First-principles data

| formula | space group | case | functional | remark | result | expt. |
|---|---|---|---|---|---|---|
| Ag2 Ca1 Ge1 O4 | I-42m | - | LDA | - | lowest zone-center optical phonon frequency (negative if imaginary) 29.48 cm⁻¹ | - |
| MnP-type NiSi | Pnma | +2.4% uniaxial strain along [001] | GFN1-xTB (tight binding) | doubtful: it relaxed to a cell whose proportions differ from the given one's by over 8% | lowest zone-center optical phonon frequency (negative if imaginary) 71.14 cm⁻¹ | - |
| LuScO3 (lutetium scandate) | R3m | -1.5% uniaxial strain parallel to [0001] | PET-OMat-S (machine-learned potential) | - | lowest zone-center optical phonon frequency (negative if imaginary) 118.7 cm⁻¹ | - |
| Ti2TaCo6Al3 | Pmm2 | - | EAM (force field) | - | lowest zone-center optical phonon frequency (negative if imaginary) 70.22 cm⁻¹ | - |
| O12 Se1 W3 | P4 | - | PET-OMat-S (machine-learned potential) | - | lowest zone-center optical phonon frequency (negative if imaginary) -59.58 cm⁻¹ | - |
| Ge1 Sn1 | P63mc | -1.6% uniaxial strain parallel to [11-20] | GFN1-xTB (tight binding) | - | lowest zone-center optical phonon frequency (negative if imaginary) 26.16 cm⁻¹ | - |
| Al3 Ir1 | P63/mmc | - | PET-OMAD-S (machine-learned potential) | - | lowest zone-center optical phonon frequency (negative if imaginary) 123.5 cm⁻¹ | - |
| Al1 In6 Sb7 | I-4m2 | - | PET-OMAD-S (machine-learned potential) | - | lowest zone-center optical phonon frequency (negative if imaginary) 29.48 cm⁻¹ | - |
| Nb2C (niobium subcarbide) | P-3m1 | - | PBE | - | lowest zone-center optical phonon frequency (negative if imaginary) 148.6 cm⁻¹ | - |
| Hf1 O4 Ti1 | F-43m | constrained to the GeHfO4 lattice | LDA | - | lowest zone-center optical phonon frequency (negative if imaginary) -148.8 cm⁻¹; ε_∞ (isotropic average) 2.732; n_∞ (orientational average) 1.653; double refraction (n_e − n_o) 0.000 | Hf1 O4 Ti1 (orthorhombic, Pbcn): refractive index = 2.2 (film, at 550 nm, annealed, XPS Hf:Ti 0.38:0.62) |
| KHF2 | I4/mcm | -0.75% uniaxial strain along [100] | LDA | - | lowest zone-center optical phonon frequency (negative if imaginary) 100.5 cm⁻¹; ε_∞ (isotropic average) 2.029; n_∞ (orientational average) 1.424 | unstrained KHF2 (I4/mcm): refractive index = 1.352 (at 589 nm, middle principal value) |
| cristobalite-type aluminium phosphate | I-4 | - | PBE | - | lowest zone-center optical phonon frequency (negative if imaginary) 110.2 cm⁻¹; ε_∞ (isotropic average) 2.132; n_∞ (orientational average) 1.460; double refraction (n_e − n_o) 0.003 | AlPO4 (P3221): electronic permittivity = 2.32 (in the basal plane, optical value quoted from Weber's handbook); AlPO4 (berlinite, P3121): refractive index = 1.524 (mean of ordinary and extraordinary indices, wavelength not clearly stated) |
| D022 vanadium trialuminide | I4/mmm | +2.4% (001) biaxial strain | PET-MAD-S 1.6 (machine-learned potential) | - | lowest zone-center optical phonon frequency (negative if imaginary) 245.3 cm⁻¹ | - |
| SnSeTe | - | sheet | PET-OMAD-S (machine-learned potential) | - | lowest zone-center optical phonon frequency (negative if imaginary) 83.39 cm⁻¹ | - |
| B1 Ga1 P2 | P-4m2 | - | MACE-MPA-0 (machine-learned potential) | - | lowest zone-center optical phonon frequency (negative if imaginary) 149.7 cm⁻¹ | - |
| S1 Se1 Sn2 | P4/mmm | +0.8% uniaxial strain parallel to [100] | PBEsol | - | lowest zone-center optical phonon frequency (negative if imaginary) -63.19 cm⁻¹ | - |
| InGaN2 | P3m1 | -0.5% uniaxial strain along [11-20] | PBEsol | - | lowest zone-center optical phonon frequency (negative if imaginary) 105.1 cm⁻¹ | - |
| Re1 S1 Se1 | P-6m2 | - | rev-vdW-DF2 | - | lowest zone-center optical phonon frequency (negative if imaginary) 18.97 cm⁻¹ | - |
| Ge1 O7 Si1 Y2 | Cm | - | PBEsol | - | lowest zone-center optical phonon frequency (negative if imaginary) 98.86 cm⁻¹; ε_∞ (isotropic average) 3.390; n_∞ (orientational average) 1.841 | - |
| cubic lithium bismuthide | - | - | PBEsol | - | lowest zone-center optical phonon frequency (negative if imaginary) 167.7 cm⁻¹ | - |
| AlNbO4 (aluminium niobate) | Pnc2 | -2.25% (100) biaxial strain | PBEsol | - | lowest zone-center optical phonon frequency (negative if imaginary) 143.9 cm⁻¹ | - |
| Bi1 Nb1 O6 Sr2 | P4/mmm | - | PBEsol | - | lowest zone-center optical phonon frequency (negative if imaginary) -209.7 cm⁻¹ | - |
| Pb3Hg2S3Se2 | R3m | - | PET-OMat-S (machine-learned potential) | - | lowest zone-center optical phonon frequency (negative if imaginary) -113.9 cm⁻¹ | - |
| InS (indium monosulfide) | P63/mmc | - | r2SCAN+D3(BJ) | - | lowest zone-center optical phonon frequency (negative if imaginary) 21.84 cm⁻¹ | - |